Simulation summary

Within hybrid DFT (HSE06), La4Ga3FeO12 (space group P-1) (remark: doubtful: two programs disagree under PBEsol) is found to have a calculated electronic band gap of 3.40 eV.
β-CuCNS (space group P6_3mc) was studied in mTASK, where its calculated electronic band gap equals 2.95 eV. As measured, CuCNS (P63mc) has a band gap of 3.6 eV.
SnPd2Sc2 (space group P4/mbm) was studied in MS-PBEl, where its calculated electronic band gap equals 0.00 eV.
Within HSE12s, TaBa2O4 (space group I4/mmm) (uniaxial strain ε = -0.8% along [001]) is found to have a calculated electronic band gap of 0.00 eV.
C8H6O2 (space group P2_1/c) was studied in HSE06+D3, where its calculated electronic band gap equals 3.80 eV.
CsGeSbI6 (space group P312) was studied in hybrid DFT (HSE06), where its calculated electronic band gap equals 3.04 eV.
Within HISS+SOC, Bi4InSe7 (space group P-3m1) is found to have a calculated electronic band gap of 0.00 eV.
Within DFT (LDA), stannite CdCu2SiTe4 (+1.2% equibiaxial strain in (110)) is found to have a calculated electronic band gap of 0.24 eV.
TiAg8 (space group I4/mmm) was studied in DFT-PBEsol, where its calculated electronic band gap equals 0.00 eV.
Within DFT-PBEsol, CoIrLu2 (space group P4/mmm) (at 2.5 GPa) is found to have a calculated electronic band gap of 0.00 eV.
Within HSEsol, SnFeAg2S4 (space group Fmm2) (+1% equibiaxial strain in (001)) is found to have a calculated electronic band gap of 1.35 eV.
Within DFT (r2SCAN), Ge2Sb2Se5 (space group Cm) (remark: doubtful: the gap is so narrow that the bands may be crossed or inverted) is found to have a calculated electronic band gap of 0.09 eV.
Zn4S2SeTe (space group Aem2) was studied in hybrid DFT (HSE06), where its calculated electronic band gap equals 1.96 eV.
Within BEEF-vdW, KCsTeF6 (space group P312) (shear strain of +3.6% between the [0001] and [11-20] directions) is found to have a calculated electronic band gap of 4.17 eV.
Within HSE06+D3, C10H10F6BrN2P (space group C2/m) is found to have a calculated electronic band gap of 5.40 eV.
Within GW (G₀W₀@r²SCAN), YAuOS (space group Cmme) (-1% biaxial strain in the (001) plane) is found to have a calculated electronic band gap of 0.82 eV.
In5N2PAs2 (space group Imm2) was studied in SCAN+rVV10, where its calculated electronic band gap equals 0.00 eV.
Au2InSb2 (space group P63/mmc) was studied in DFT-PBEsol, where its calculated electronic band gap equals 0.00 eV.
Within DFT-PBEsol, SnNiCr (space group F-43m) (remark: not the ground state) is found to have a calculated electronic band gap of 0.00 eV.
ordered Al0.5Ga0.5N (space group P3m1) (50% unlike-species pairs, P3m1 ordering) was studied in r²SCAN0, where its calculated electronic band gap equals 5.28 eV.
GaKS2 (space group I-42d) was studied in hybrid DFT (HSE06), where its calculated electronic band gap equals 3.77 eV.
Within DFT-PBEsol, tetragonal TiCaO3 perovskite is found to have a calculated electronic band gap of 2.37 eV. Experiment gives TiCaO3 (Pnma) a band gap of 3.2 eV (powder, 295 K, UV-vis absorption).
Within HISS, Al2PdFe2B2 (space group Cmmm) (-2.4% (001) biaxial strain, out-of-plane dimension fixed) is found to have a calculated electronic band gap of 0.00 eV.
Mg6Hg2S7Se (space group P3m1) was studied in hybrid DFT (HSE06), where its calculated electronic band gap equals 2.16 eV.
Within r²SCAN+D3(BJ), CsIF2 (space group P63/mmc) is found to have a calculated electronic band gap of 2.99 eV.
Within optPBE-vdW, Pd2Ni2Co (space group I4/mmm) is found to have a calculated electronic band gap of 0.00 eV.
NiFr2H4 (space group I4/mmm) (at 3 GPa) was studied in DD-RSH-CAM, where its calculated electronic band gap equals 4.50 eV.
Within hybrid DFT (HSE06), Mg2Zn3S3Te2 (space group R3m) is found to have a calculated electronic band gap of 1.56 eV.
In4CuAu2 (space group R-3m) was studied in HISS, where its calculated electronic band gap equals 0.00 eV.
C7H5FO2 (space group P2_1) was studied in r²SCAN+rVV10, where its calculated electronic band gap equals 2.36 eV.
K3AuSn4 (space group Pmmn) was studied in M06-SX, where its calculated electronic band gap equals 0.99 eV.
Within evGW0@r²SCAN, Fe2P2O7 (space group C2/m) (+1% uniaxial strain along [010]) (remark: doubtful: this method may have relaxed the cell to another structure than the given one) is found to have a calculated electronic band gap of 2.88 eV.